DFT results

compound & symmetry & case & functional & remark & result & experiment \\
\hline
Ca2Au2Pb & P4/mbm & +1% uniaxial strain along [110] & r²SCAN & - & mean atomic volume 25.1 Å³ per atom & unstrained Ca2Au2Pb (P4/mbm): volume = 24.72 Å³/atom (293 K, diffraction) \\
RhFe₄ & No. 166 & - & PBEsol & - & maximum site-projected spin moment 2.694 Bohr magnetons & - \\
LuGa2AlO6 & R3 & - & MACE-MPA-0 (machine-learned potential) & - & elastic modulus C44 75.77 GPa; ν (Hill average) 0.315; longitudinal wave velocity of the polycrystalline aggregate 6.456 km/s; transverse wave speed cT in a polycrystalline solid 3.354 km/s; elastic-constant Debye temperature TD 509.9 K & - \\
Li7TaO6 & R3 & - & RPBE & doubtful: it includes the strain energy of another functional's geometry & enthalpy of formation -2.03 eV atom⁻¹ & - \\
La₂Lu₂Ge₃ & No. 187 & at p = 1.5 GPa & PET-OMAD-S (machine-learned potential) & - & mean atomic volume 29.6 Å³ per atom & - \\
ordered MgSe₀.₄Te₀.₆ & No. 12 & - & GW (G0W0@PBE) & - & theoretical Eg (direct) 1.692 eV & - \\
Li5SbO & F-43m & - & PBE+D3(BJ) & - & average electron effective mass 0.12 m0 & - \\
ZrTi₂GeO₈ & No. 3 & +3% strain along [010], no Poisson relaxation & GLLB-SC & - & average electron effective mass 1.77 m0 & - \\
ordered Sn₀.₅Ge₀.₅ & No. 186 & +1.2% uniaxial strain parallel to [0001] & PBEsol & - & lowest zone-centre optic mode frequency (negative when imaginary) 37.78 cm⁻¹ & - \\
CsFeS₂ & No. 71 & - & PBE & - & maximum first-shell bond length around iron 2.224 angstrom & - \\
ordered AlAs₀.₅Sb₀.₅ & No. 115 & +2% strain along [110], no Poisson relaxation & GW (G0W0@PBE) & - & theoretical energy band gap 1.13 eV & - \\
ordered Ge₀.₅Si₀.₅O₂ & No. 65 & +1.5% uniaxial strain parallel to [100] & PBEsol & - & strain energy Es 2.619 meV/atom; σ_uniaxial (tensile > 0) 6.911 GPa & - \\